Ti3Cu2Al4 (C2/m), (001) surface, 20.3 Å film; DFT-PBEsol; calculated band gap 0.00 eV
Mg2YAg (F-43m); DFT-HSE06; density of states within about 0.2 eV of the Fermi level 0.469 states/eV per atom; mean Fermi velocity 5.326 10⁵ m/s
ferric chloride (P1), substitutional selenium impurity at the chlorine site (SeCl) (site 3 of 6), 1 out of 24; rVV10; net spin moment of the cell 1 μB; largest spin moment on one atom 3.573 μB
ScPt2Zn (I-4m2), (100) surface, 7.6 Å film; DFT-PBEsol; surface energy 1.90 J/m2
Ba2SnBi2 (P4/mbm), (100) surface, 21.0 Å film; DFT-PBEsol (remark: doubtful: the reference from which the result counts may be unsound); surface energy 0.40 J/m2
Nb5Se4 (I4/m), substitutional platinum impurity at the niobium site (PtNb) (7-fold site), 1 out of 15; DFT-PBEsol; density of states within about 0.4 eV of the Fermi level 0.500 states/eV per atom
Na3Sn2F6Cl (R-3c); DFT-HSE06; calculated widest gap near the Fermi level 4.240 eV; calculated gap between filled and empty levels 4.240 eV [observed: optical gap 3.88 eV (UV-vis-NIR diffuse reflectance edge)]
Pd2P (P31m), neutral H interstitial, 27-atom cell; DFT (LDA); density of states within about 0.4 eV of the Fermi level 0.469 states/eV per atom
C11b Ti2Pd, substitutional ruthenium impurity at the titanium site (RuTi), 1 out of 18; DFT-PBEsol; substitution energy 0.54 eV
delta-AuSn, substitutional zirconium impurity at the tin site (ZrSn), 1 out of 16; DFT (LDA); density of states within about 0.4 eV of the Fermi level 0.424 states/eV per atom
Ag2RhBr6 (P-31m), free-standing 2D crystal, 1 ML; DFT (LDA); density of states within about 0.2 eV of the Fermi level 1.218 states/eV per atom
(11-20)-oriented Ca5Mg surface (P-6m2), t_film = 5.7 Å; PET-OMAD-S (machine-learned potential); surface energy 0.47 J/m2
(0001)-oriented Ti2Pt3Zn2 surface (R-3m), t_film = 6.6 Å; r2SCAN+SOC; surface energy 1.03 J/m2
β-zinc molybdate, substitutional gold impurity at the molybdenum site (AuMo), 1 out of 4; DFT-r2SCAN; substitution energy 10.63 eV
V7Al (R-3m), substitutional gallium impurity at the aluminum site (Ga(Al)), 1 out of 4; DFT-HSE06; density of states within about 0.4 eV of the Fermi level 0.828 states/eV per atom
(0001)-oriented Cu3In surface (P6_3/mmc), t_film = 8.6 Å; MS-PBEl; work function 4.51 eV
(111)-oriented L12 Fe3Ni surface, t_film = 4.0 Å; DFT-PBEsol; magnetic moment 2.22 μB/atom
LuB2C (Pbam), Ge substituting for C, 1 in 8; DFT-HSE06; density of states within about 0.4 eV of the Fermi level 0.149 states/eV per atom
Cs2TlSb (Imm2); HLE16 (remark: doubtful); mean electronic relative permittivity 7.710; long-wavelength refractive index (mean over directions) 2.777
Cu2CoSiO5 (C2/m); DFT-HSE06 (remark: doubtful); calculated band gap 1.27 eV
Sc2RuSn (P4/mmm), (110) surface, 9.1 Å film; r2SCAN+SOC; surface energy 1.44 J/m2
Sc6NbO12 (R-3), neutral niobium antisite on the scandium site (NbSc), 38-atom host supercell, chemical potentials taken from the elemental phases; WC (remark: doubtful: it includes the strain energy of another functional's geometry); formation energy -2.41 eV
YMn3Al2Ga2O12 (C2/m); PBEsol+SOC (remark: not the ground state); magnetic moment 0.60 μB/atom
pentatitanium trisilicide (P6_3/mcm), substitutional yttrium impurity at the titanium site (YTi) (8-fold site), 1 out of 20; DFT-HSE06; substitution energy 2.61 eV